compound	space group	case	functional	remark	result	experiment
BaSrCdB2O6	Cm	-	MACE-MPA-0 (machine-learned potential)	-	lowest zone-center optical phonon frequency (negative if imaginary) 78.13 cm^-1	-
Ca2 Ga1 In3 Te8	No. 6	+3.6% (010) biaxial strain	PBEsol	-	lowest zone-center optical phonon frequency (negative if imaginary) 20.97 cm^-1	-
Cd3TeS2	C2	-	HSE06	doubtful	lowest zone-center optical phonon frequency (negative if imaginary) 11.89 cm^-1	-
Mg1 Rh5	No. 65	-	PBEsol	-	lowest zone-center optical phonon frequency (negative if imaginary) 133.6 cm^-1	-
Br6 Ni1 Sr1	No. 166	-	PBEsol	-	lowest zone-center optical phonon frequency (negative if imaginary) -38.02 cm^-1	-
MgHgS2	R-3m	-	PBEsol	-	lowest zone-center optical phonon frequency (negative if imaginary) 82.88 cm^-1; direction-averaged optical dielectric constant 6.034; zero-frequency electronic refractive index (directional average) 2.457; optical anisotropy Δn (ne − no) 0.908	-
Ge4 Si2 Ta3	No. 21	-	PBEsol	-	lowest zone-center optical phonon frequency (negative if imaginary) 85.59 cm^-1; e-ph coupling constant 0.614; electronic mean free path ℓ at room temperature 4.891 nm	-
Al1 O6 Sc2 Y1	No. 148	-	PBEsol	-	lowest zone-center optical phonon frequency (negative if imaginary) 148.0 cm^-1; direction-averaged optical dielectric constant 4.250; directionally averaged lattice thermal conductivity κL at room temperature 10.25 W m-1 K-1; in-plane (⊥ c) lattice thermal conductivity at room temperature 11.04 W m-1 K-1; c-axis κ_lat at room temperature 8.670 W m-1 K-1; directionally averaged lattice thermal conductivity at room temperature without isotope scattering 10.26 W m-1 K-1	-
Cd4 S2 Se1 Te1	No. 160	+1.5% [1-100] uniaxial strain, lateral dimensions fixed	Stillinger-Weber (force field)	-	lowest zone-center optical phonon frequency (negative if imaginary) 47.03 cm^-1	-
GeSi3O8	Pmmm	-	PBEsol	-	lowest zone-center optical phonon frequency (negative if imaginary) 191.8 cm^-1; directionally averaged lattice thermal conductivity κL at room temperature 46.76 W m-1 K-1; directionally averaged lattice thermal conductivity at room temperature without isotope scattering 48.48 W m-1 K-1	-
BaSrTe2	R3m	-	PBEsol	-	lowest zone-center optical phonon frequency (negative if imaginary) 74.98 cm^-1; direction-averaged optical dielectric constant 6.173; zero-frequency electronic refractive index (directional average) 2.485; optical anisotropy Δn (ne − no) 0.143	-
Ba1 Ni2 P2	No. 139	+3.6% (001) biaxial strain	vdW-DF	-	lowest zone-center optical phonon frequency (negative if imaginary) 90.69 cm^-1	-
Al1 Ga3 P1 Sb3	No. 8	-	r2SCAN	-	lowest zone-center optical phonon frequency (negative if imaginary) 52.27 cm^-1	-
Cd4Zn3S5Te2	R3m	at 4.5 GPa	Stillinger-Weber (force field)	-	lowest zone-center optical phonon frequency (negative if imaginary) 32.43 cm^-1	-
wolframite-type MgWO4	P2/c	-1% biaxial strain in the (001) plane	PET-OMAD-S (machine-learned potential)	-	lowest zone-center optical phonon frequency (negative if imaginary) 97.57 cm^-1	-
C1 N5 Nb6	No. 187	-	PET-OMat-S (machine-learned potential)	-	lowest zone-center optical phonon frequency (negative if imaginary) 88.76 cm^-1	-
Al1 Ga2 P1 Sb2	No. 156	+2% (10-10) biaxial strain	PET-OMat-S (machine-learned potential)	-	lowest zone-center optical phonon frequency (negative if imaginary) 44.62 cm^-1	-
Cu1 Ga3 P2 Te2	No. 115	-	AM05	-	lowest zone-center optical phonon frequency (negative if imaginary) 51.44 cm^-1	-
As2 Hf1 Pt1 Sr1	No. 119	-	vdW-DF-cx	-	lowest zone-center optical phonon frequency (negative if imaginary) 41.31 cm^-1	-
2H-NbSe2	-	(0001) plane strained biaxially by +4.5%, remaining dimensions unchanged	LDA	-	lowest zone-center optical phonon frequency (negative if imaginary) 11.08 cm^-1	-
Bi1 Na1 O6 Ti2	No. 44	-	PBEsol	-	lowest zone-center optical phonon frequency (negative if imaginary) -76.92 cm^-1; direction-averaged optical dielectric constant 7.299; zero-frequency electronic refractive index (directional average) 2.702	Na0.5Bi0.5TiO3 (alloy, R3c): refractive index 2.346 (film, at 2066 nm, ellipsometry)
S2 Sn1	No. 227	-3.6% uniaxial strain parallel to [001]	CHGNet 0.3.0 (machine-learned potential)	-	lowest zone-center optical phonon frequency (negative if imaginary) 48.90 cm^-1	-
Al1 In2 N4 Y1	No. 65	-	SevenNet-0 (machine-learned potential)	-	lowest zone-center optical phonon frequency (negative if imaginary) -72.02 cm^-1	-
Mg1 Zr3	No. 139	+0.75% (001) biaxial strain	EAM (force field)	-	lowest zone-center optical phonon frequency (negative if imaginary) 133.7 cm^-1	-
Cd2 Mg1 O4 Zn1	No. 160	[0001], [11-20] shear strain component = +3.6%	PBEsol	-	lowest zone-center optical phonon frequency (negative if imaginary) 26.86 cm^-1	-
Fe1 Pt2	No. 71	-	r2SCAN	-	lowest zone-center optical phonon frequency (negative if imaginary) 92.84 cm^-1	-
Ni2 Sn1 Zr2	No. 65	+0.75% (010) biaxial strain	PBEsol	-	lowest zone-center optical phonon frequency (negative if imaginary) 89.59 cm^-1	-
ScNi2Ga2	I4/mmm	-	SevenNet-0 (machine-learned potential)	-	lowest zone-center optical phonon frequency (negative if imaginary) 62.58 cm^-1	-
TiIrRuGe	I-4m2	on the lattice of TiIrCoGe	r2SCAN	-	lowest zone-center optical phonon frequency (negative if imaginary) 117.5 cm^-1	-
Pb2 Se2 Sn1 Te1	No. 156	-	LDA	-	lowest zone-center optical phonon frequency (negative if imaginary) 43.89 cm^-1	-
beta-Lu2Si2O7	-	(100) plane strained biaxially by +3%, remaining dimensions unchanged	PBEsol	-	lowest zone-center optical phonon frequency (negative if imaginary) 89.41 cm^-1; direction-averaged optical dielectric constant 3.301; zero-frequency electronic refractive index (directional average) 1.817	Lu2Si2O7 (C2/m): refractive index 1.74 (Ce-doped)
PbCd2S3	Imm2	+4.5% uniaxial strain along [001]	r2SCAN	-	lowest zone-center optical phonon frequency (negative if imaginary) 23.76 cm^-1; direction-averaged optical dielectric constant 5.838; zero-frequency electronic refractive index (directional average) 2.416	-